{"formula": "SnHf2SSe5", "sg": "P3m1", "xc": "r2SCAN+D3(BJ)", "volume [Å³ per atom]": 25.1}
{"formula": "magnesium sulphate", "sg": "I-4", "case": "uniaxial strain ε = -0.5% along [001]", "xc": "DFT (PBEsol)", "volume [Å³ per atom]": 17.3, "experiment": "unstrained MgSO4 (Pnma): volume = 11.39 Å³/atom (300 K, diffraction)"}
{"formula": "MgB2Se3S", "sg": "Cm", "xc": "r2SCAN meta-GGA", "volume [Å³ per atom]": 19.9}
{"formula": "CoNiAgIr", "sg": "Pmm2", "xc": "MS-PBEl", "volume [Å³ per atom]": 13.6}
{"formula": "CaMg2Se3", "sg": "Immm", "xc": "DFT (PBEsol)", "volume [Å³ per atom]": 22.0}
{"formula": "rhombohedral tricalcium silicate", "sg": "R3m", "case": "uniaxial strain ε = +1% along [0001]", "xc": "rigid-ion Morse (force field)", "volume [Å³ per atom]": 14.1, "experiment": "unstrained Ca3SiO5 (R3m): volume = 13.10 Å³/atom (diffraction)"}
{"formula": "ordered Si0.5Sn0.5", "sg": "Cm", "xc": "DFT-LDA", "volume [Å³ per atom]": 25.6}
{"formula": "Pd2K4S5O", "sg": "Cm", "xc": "HSE06 hybrid DFT", "volume [Å³ per atom]": 21.7}
{"formula": "CdHgTe2", "sg": "P3m1", "xc": "DFT (PBEsol)", "volume [Å³ per atom]": 34.4}
{"formula": "nisbite (nickel diantimonide)", "xc": "mBEEF", "volume [Å³ per atom]": 20.4, "experiment": "volume = 20.95 Å³/atom (diffraction)"}
{"formula": "HgBeS2", "sg": "Cm", "case": "biaxial ε∥ = +0.75%, (001) plane", "xc": "r2SCAN meta-GGA", "volume [Å³ per atom]": 19.5}
{"formula": "C49 titanium disilicide", "case": "biaxial ε∥ = -2%, (100) plane", "xc": "HSE06 hybrid DFT", "volume [Å³ per atom]": 13.6, "experiment": "unstrained TiSi2 (Fddd): volume = 14.14 Å³/atom (diffraction)"}
{"formula": "GaAgSTe", "sg": "I212121", "xc": "HSE06 hybrid DFT", "volume [Å³ per atom]": 26.0}
{"formula": "Rh4PtIr3", "sg": "R-3m", "xc": "HSE06 hybrid DFT", "volume [Å³ per atom]": 13.9}
{"formula": "PtMn2Ge", "sg": "P4/mmm", "case": "uniaxial strain ε = -1.2% along [100]", "xc": "HSE12", "volume [Å³ per atom]": 15.7}
{"formula": "PbBa2Ge", "sg": "C2", "xc": "PET-OMat-S (machine-learned potential)", "volume [Å³ per atom]": 38.7}
{"formula": "Pd5Pt", "sg": "P4/mmm", "xc": "DFT (PBEsol)", "volume [Å³ per atom]": 14.6}
{"formula": "Sn6STe5", "sg": "P-3m1", "case": "pressure: 3 GPa", "xc": "HSE06 hybrid DFT", "volume [Å³ per atom]": 28.8}
{"formula": "Mg2LaAs2", "sg": "P-3m1", "xc": "OFR2", "volume [Å³ per atom]": 23.5}
{"formula": "AlGa3NAs3", "sg": "Pmm2", "xc": "PET-OMAD-S (machine-learned potential)", "volume [Å³ per atom]": 19.0}
{"formula": "Ga3InSb3As", "sg": "Pm", "xc": "DFT (PBEsol)", "volume [Å³ per atom]": 28.4}
{"formula": "AlInSe3", "sg": "C2/m", "xc": "HSE06+D3(BJ)", "volume [Å³ per atom]": 25.3}
{"formula": "ScSb3Se4S2", "sg": "Pm", "xc": "r2SCAN+D3(BJ)", "volume [Å³ per atom]": 25.9}
{"formula": "SnPb3Se4", "sg": "C2/m", "xc": "r2SCAN meta-GGA", "volume [Å³ per atom]": 28.9}
{"formula": "Au3Si", "sg": "P63/mmc", "xc": "DFT (PBEsol)", "volume [Å³ per atom]": 16.7}
{"formula": "In2Ga2AlSb5", "sg": "Imm2", "xc": "DFT (PBEsol)", "volume [Å³ per atom]": 31.0}
{"formula": "CdEu4STe4", "sg": "R3m", "xc": "PET-OMat-S (machine-learned potential)", "volume [Å³ per atom]": 32.0}
{"formula": "ZnNa2GeS3Te", "sg": "Cm", "xc": "SevenNet-0 (machine-learned potential)", "volume [Å³ per atom]": 24.8}
{"formula": "Ga2NAs", "sg": "Pmc21", "xc": "r2SCAN meta-GGA", "volume [Å³ per atom]": 16.3}
{"formula": "Al6RhNi3", "sg": "Amm2", "xc": "MACE-MPA-0 (machine-learned potential)", "volume [Å³ per atom]": 13.0}
{"formula": "Heusler alloy Ru2TiGe", "xc": "DFT-LDA", "volume [Å³ per atom]": 13.3}
{"formula": "ordered MgS0.2Se0.8", "sg": "I4/mmm", "case": "biaxial ε∥ = -1.5%, (001) plane", "xc": "PET-OMat-S (machine-learned potential)", "volume [Å³ per atom]": 19.9}